Experiment gives NiSi (Pnma) a bulk modulus of 165 GPa (powder, 300 K, synchrotron X-ray diffraction in a diamond anvil cell). Within HSE06, MnP-type nickel monosilicide is found to have a bulk modulus of 167 GPa.

Within PBEsol, monoclinic WNb$_{2}$Si$_{4}$Ge$_{2}$ (#5) is found to have a bulk modulus of 190 GPa.

orthorhombic ordered Ti$_{2}$PtSi$_{0.5}$Ge$_{1.5}$ (#38) was studied in PET-MAD-S 1.6 (machine-learned potential), where its bulk modulus equals 142 GPa.

monoclinic PtTiZrHfS$_{8}$ (#10) was studied in MACE-MPA-0+D3(BJ) (machine-learned potential), where its bulk modulus equals 38 GPa.

Within PBEsol, rhombohedral ordered Sc$_{0.25}$In$_{0.5}$Al$_{0.25}$N (#160) is found to have a bulk modulus of 204 GPa.

As5P (Aem2) was studied in LDA, where its bulk modulus equals 44 GPa.

monoclinic AlMg$_{2}$NaSeS$_{3}$ (#8) was studied in PBEsol, where its bulk modulus equals 43 GPa.

monoclinic HfTlSe$_{2}$Cl (#11) was studied in PBEsol, where its bulk modulus equals 23 GPa.

Pd3AgCu2 (P-3m1) was studied in EAM (force field), where its bulk modulus equals 155 GPa.

Within MACE-MPA-0 (machine-learned potential), ScNbO4 (C2/c) is found to have a bulk modulus of 142 GPa.

In the lab, Pd4P (amorphous) shows a bulk modulus of 160 GPa. Pd4P (I41/a) was studied in PBEsol, where its bulk modulus equals 185 GPa.

Within MACE-MPA-0 (machine-learned potential), tetragonal Ti-Ta-Ni compound Ti$_{2}$TaNi (#123) (remark: doubtful: it relaxed to a cell whose proportions differ from the given one's by over 8%) is found to have a bulk modulus of 153 GPa.

Ag4TiSiTe6 (Cm) was studied in SevenNet-0 (machine-learned potential), where its bulk modulus equals 39 GPa.

LaAgGa2 (Cmcm) was studied in r²SCAN, where its bulk modulus equals 71 GPa.

ZrFe4SiGe (Cmmm) was studied in MACE-MPA-0 (machine-learned potential), where its bulk modulus equals 162 GPa.

hexagonal Sc-Co-Al compound Sc$_{2}$CoAl$_{3}$ (#194) was studied in PBEsol, where its bulk modulus equals 111 GPa.

Within SevenNet-l3i5 (machine-learned potential), monoclinic scandium arsenate (#14) is found to have a bulk modulus of 174 GPa.

Within PET-OMat-S (machine-learned potential), monoclinic ordered InCuHfSe$_{0.5}$S$_{2.5}$ (#6) is found to have a bulk modulus of 38 GPa.

Within PBEsol, CrMnAl2 (P4mm) is found to have a bulk modulus of 172 GPa.

Within PBEsol, orthorhombic Zn$_{2}$MgS$_{2}$Se (#44) is found to have a bulk modulus of 66 GPa.

Within MACE-MPA-0+D3(BJ) (machine-learned potential), monoclinic ordered Al$_{0.125}$In$_{0.25}$Ga$_{0.625}$As$_{0.875}$Sb$_{0.125}$ (#6) is found to have a bulk modulus of 63 GPa.

Within PBEsol, tetragonal Nb-Rh-Co compound Nb$_{2}$RhCo (#123) is found to have a bulk modulus of 235 GPa.

Nb2AsP (C2) was studied in PBEsol, where its bulk modulus equals 190 GPa.

Within SevenNet-l3i5 (machine-learned potential), hexagonal hafnium gold tin nitride Hf$_{4}$AuSnN$_{2}$ (#187) is found to have a bulk modulus of 160 GPa.

orthorhombic Mn-Fe-Zn-Al compound Mn$_{3}$FeZn$_{2}$Al$_{2}$ (#69) was studied in PBEsol, where its bulk modulus equals 141 GPa.

tetragonal V-Ir-Ga compound V$_{5}$IrGa$_{2}$ (#139) was studied in SevenNet-0 (machine-learned potential) (remark: doubtful: it relaxed to a cell whose proportions differ from the given one's by over 8%), where its bulk modulus equals 193 GPa.

Within PET-OMAD-S (machine-learned potential), tetragonal VHf$_{6}$CN$_{6}$ (#139) is found to have a bulk modulus of 253 GPa.

Within MACE-MPA-0 (machine-learned potential), tetragonal Mn-Co-Al compound MnCo$_{4}$Al$_{5}$ (#123) is found to have a bulk modulus of 157 GPa.

tetragonal Sc-Ni-Cu compound Sc$_{4}$NiCu$_{3}$ (#123) was studied in PET-OMat-S (machine-learned potential), where its bulk modulus equals 91 GPa.

monoclinic Rh$_{3}$PdCa$_{2}$Ge$_{2}$P$_{2}$ (#5) was studied in MACE-MPA-0 (machine-learned potential), where its bulk modulus equals 92 GPa.

Within PBEsol, YCo2Zn (R3m) is found to have a bulk modulus of 101 GPa.

Within PET-OMAD-S (machine-learned potential), Ca4Al2N (I41/amd) is found to have a bulk modulus of 47 GPa.